Simulation summary

formula & space group & method & result & experiment \\
\hline
orthorhombic La-Ni-Zn compound La₂Ni₅Zn₅ & Pmmm, orthorhombic & DFT-r2SCAN & real part of the dielectric function at 633 nm -6.2; imaginary permittivity ε″ at 633 nm 17 & - \\
Ta3Nb4W & P4/mmm & DFT-r2SCAN & K0 201 GPa & - \\
trigonal potassium strontium rhodium chloride KSrRhCl₆ & P3̄1c, trigonal & r2SCAN+rVV10 & mh (∥ ab) 8.9 m_e; hole effective mass along the c axis 5.6 m_e & - \\
tetragonal K₂VBr₄F₂ & I4/mmm, tetragonal & r2SCAN+U+rVV10 & conduction-band density-of-states effective mass 11 m_e; CB effective density of states at 300 K 9.7e+20 per cm³; energy offset of the next same-spin conduction band 0.00 eV; effective mass of holes 1.1 m_e; DOS effective mass m*_DOS (holes) 1.6 m_e; valence band effective density of states Nv at 300 K 5e+19 per cm³ & - \\
tetragonal V-Ni-Zn compound VNi₁₄Zn & P4/mmm, tetragonal & DFT-r2SCAN & average atomic basin volume of vanadium from Bader analysis 9.1 Å³; average atomic basin volume of nickel from Bader analysis 10.9 Å³; average atomic basin volume of zinc from Bader analysis 10.2 Å³ & - \\
rhombohedral potassium beryllium aluminum fluoride KBe₂AlF₈ & R3̄m, rhombohedral & DFT-r2SCAN & Be quadrupolar coupling constant CQ (absolute value) 0.599 MHz; highest nuclear quadrupole resonance frequency of beryllium 0.300 MHz; principal component of the electric field gradient at the aluminum site -0.011 ×10²¹ V/m²; asymmetry parameter of the electric field gradient at Al 0.00; Al quadrupolar coupling constant CQ (absolute value) 0.037 MHz; highest nuclear quadrupole resonance frequency of aluminum 0.011 MHz & - \\
hexagonal strontium bismuth antimonide Sr₁₀Bi₃Sb₃ & P6̄2m, hexagonal & r2SCAN+rVV10 & density of states at the Fermi energy including spin-orbit interaction 0.04 per eV per atom & - \\
rhombohedral graphite (C) & R-3m & r2SCAN+rVV10 & volume per atom 8.7 Å³/atom & volume = 8.74 Å³/atom (diffraction) \\